Calculated properties

r2SCAN meta-GGA run on omega-phase Ti finished: density of states within about 0.4 eV of the Fermi energy = 1.023 states/eV per atom
HSE06 hybrid DFT run on intermetallic AgCo4Sn in F-43m finished: total magnetic moment per atom = 1.3 μB per atom
r2SCAN meta-GGA run on rubidium indium iodide (RbInI2) in C2/c finished: hole eff. mass (directional harmonic avg.) = 0.529 m0, maximum zone-centre vibrational frequency of the computational cell = 87.59 1/cm
MS-B86bl run on tantalum tungsten nitride (TaW2N3) in R32 finished: formation enthalpy = -0.3 eV atom⁻¹
r2SCAN+rVV10 run on cobalt silicide (CoSi) in Immm, +3.38% shear strain between [010] and [001] finished: density of states within about 0.2 eV of the Fermi energy = 0.519 states/eV per atom, average vF = 3.052 10⁵ m/s, ΔE vs. the undeformed cell = 5.952 meV atom⁻¹, shear stress σs = 4.952 GPa
GGA-PBEsol run on Ga2Al5P4Sb3 in R3m finished: compression modulus = 67 GPa
r2SCAN meta-GGA run on intermetallic Ni5ZnAl2 in Cmmm finished: volume per atom = 11 Å³/atom
SevenNet-l3i5 (machine-learned potential) run on γ′-Ni3Al in Pm-3m, +3.6% biaxial strain in the (110) plane, other dimensions held finished: ΔE vs. the undeformed cell = 36.11 meV atom⁻¹, mean biaxial stress (tension positive) = 12.99 GPa
r2SCAN meta-GGA run on MgPb4S4Se in R-3m finished: formation enthalpy = -0.8 eV atom⁻¹
SevenNet-0 (machine-learned potential) run on intermetallic NbPt in Pmma finished: formation enthalpy = -0.6 eV atom⁻¹
r2SCAN meta-GGA run on Pb4SnSTe4 in R-3m finished: hole eff. mass (directional harmonic avg.) = 0.140 m0
r2SCAN meta-GGA run on D03 Fe3Ge, +3% biaxial strain in the (110) plane finished: volume per atom = 12 Å³/atom; vs experiment: unstrained Fe3Ge (P63/mmc): volume 12.21 Å³/atom (diffraction)